Benchmark for Cu3Fe2(SeO3)6 (P21/c)

Volume
- calculated, r2SCAN+U: 13.45 Å³/atom
- lab: 13.24 Å³/atom (293 K, diffraction)
- lab: 13.42 Å³/atom (293 K, diffraction)